Computed values

Within DFT-r2SCAN, tetragonal Pt6TaMg [P4/mmm, #123] is found to have a V/N of 15.4 Å3/atom.
Within r2SCAN+U, Li2CuP4O12 [P-1] is found to have a V/N of 11.8 Å3/atom.
tetragonal Al7CuCa2 [P-4m2, #115] was studied in DFT-r2SCAN, where its V/N equals 20.1 Å3/atom.
Within r2SCAN+rVV10, orthorhombic Bi3Cs2 [Fmmm, #69] is found to have a V/N of 46.3 Å3/atom.
tetragonal Mn4CaGe6 [I-42m, #121] was studied in DFT-r2SCAN, where its V/N equals 17.5 Å3/atom.
Within r2SCAN+rVV10, monoclinic HfAc2Rb2S6 [C2/m, #12] is found to have a V/N of 31.9 Å3/atom.
V2PtC [P63/mmc] was studied in DFT-r2SCAN, where its V/N equals 11.7 Å3/atom.
rhombohedral OsRbF6 [R-3, #148] was studied in DFT-r2SCAN, where its V/N equals 15.9 Å3/atom.
Within r2SCAN+rVV10, C8H14ClN3O4 [P-1] is found to have a V/N of 9.1 Å3/atom.
tetragonal Al2Ni3 [P4/mmm, #123] was studied in DFT-r2SCAN, where its V/N equals 11.5 Å3/atom.
Within DFT-r2SCAN, Ba4SrCa3 [Pmn21] is found to have a V/N of 55.7 Å3/atom.
Ag2(HF)2(HF2)F2 [C2/c] was studied in DFT-r2SCAN, where its V/N equals 14.7 Å3/atom.
tetragonal AgRuSr2N [P4/mmm, #123] was studied in DFT-r2SCAN, where its V/N equals 22.3 Å3/atom.
Within r2SCAN+rVV10, tetragonal BiSnHf [P4/nmm, #129] is found to have a V/N of 24.4 Å3/atom.
Within DFT-r2SCAN, LaNi5P3 [Cmcm] is found to have a V/N of 13.4 Å3/atom. Experiment gives it a volume of 13.62 Å³/atom (diffraction).
hexagonal Pa3O8 [P-62m, #189] was studied in DFT-r2SCAN, where its V/N equals 15.8 Å3/atom.
Within DFT-r2SCAN, Ta2Rh9Cu [P4/mmm] is found to have a V/N of 14.1 Å3/atom.
rhombohedral Ni4CaP2 [R-3m, #166] was studied in DFT-r2SCAN, where its V/N equals 13.6 Å3/atom.
Within DFT-r2SCAN, orthorhombic TaBi2YO7 [Imma, #74] is found to have a V/N of 14.3 Å3/atom.
Within DFT-r2SCAN, tetragonal Zn9Ni2Y [I41/amd, #141] is found to have a V/N of 14.4 Å3/atom.
Within r2SCAN+U+rVV10, MnSb2F8 [C2/m] is found to have a V/N of 14.6 Å3/atom.
Within DFT-r2SCAN, monoclinic SrSiS3 [C2/m, #12] is found to have a V/N of 23.6 Å3/atom.
tetragonal Am2ZnRaO5 [I4/mcm, #140] was studied in DFT-r2SCAN, where its V/N equals 14.9 Å3/atom.
triclinic C5H15Cl2NPW [P-1, #2] was studied in r2SCAN+rVV10, where its V/N equals 10.6 Å3/atom.
monoclinic Cu2YS3 [C2/m, #12] was studied in DFT-r2SCAN, where its V/N equals 19.0 Å3/atom.
Within DFT-r2SCAN, tetragonal GaPtRuHf [I-4m2, #119] is found to have a V/N of 15.7 Å3/atom.
Within DFT-r2SCAN, monoclinic Au5Cu2Ca4 [P2/m, #10] is found to have a V/N of 21.9 Å3/atom.
Within DFT-r2SCAN, Sc2Ru5AlB2 [P4/mbm] is found to have a V/N of 13.1 Å3/atom.
Within r2SCAN+U+rVV10, trigonal WTlCsCl6 [P312, #149] is found to have a V/N of 35.5 Å3/atom.
Within DFT-r2SCAN, hexagonal Ir3NbY2 [P63/mmc, #194] is found to have a V/N of 18.7 Å3/atom.
Within DFT-r2SCAN, tetragonal AlRh3Sc4 [P4/mmm, #123] is found to have a V/N of 17.3 Å3/atom.
orthorhombic Sn2Sr3Ge2 [Immm, #71] was studied in DFT-r2SCAN, where its V/N equals 30.8 Å3/atom.